Simulation summary

trigonal ordered Ge<sub>0.375</sub>Si<sub>0.625</sub> in P3m1 by PBE0 (remark: doubtful: the step to a band edge, which was taken from another method's bands, may not hold here) -> calculated energy band gap 1.52 eV
Ge1 S1, sheet, under an in-plane biaxial strain of -1% by HSE06@PBE -> calculated energy band gap 2.17 eV
thortveitite-type Mg2As2O7 in C2/m by HSE06@PBE -> calculated energy band gap 4.93 eV
CrVO4 in Cmcm, on the lattice of CrPO4 by HSEsol -> calculated energy band gap 2.95 eV [measured: unstrained CrVO4 (orthorhombic CrVO4-type (phase III), Cmcm): band gap = 2.62 eV (powder, 300 K, optical absorption)]